With PET-OMat-S (machine-learned potential), we obtain for RuCoNi2Si8 (space group P2/m) (-2% biaxial strain in the (001) plane) an average volume per atom of 13.5 A^3/atom.

Calculations on the lanthanum iron aluminum oxide LaFeAl2O6 (space group #225) with SevenNet-l3i5 (machine-learned potential) (remark: not the ground state) yield an average volume per atom of 10.4 A^3/atom.

Calculations on the lithium rhenium nickel oxide Li2ReNi3O8 (space group #166) with PBE+U yield an average volume per atom of 10.8 A^3/atom.

With PBE+D3(BJ), we obtain for beta-Mg3As2 (space group P-3m1) (-1% biaxial strain in the (10-10) plane) an average volume per atom of 20.8 A^3/atom. In experiments on unstrained Mg3As2 (Pn-3m), the volume is 22.70 Å³/atom (diffraction).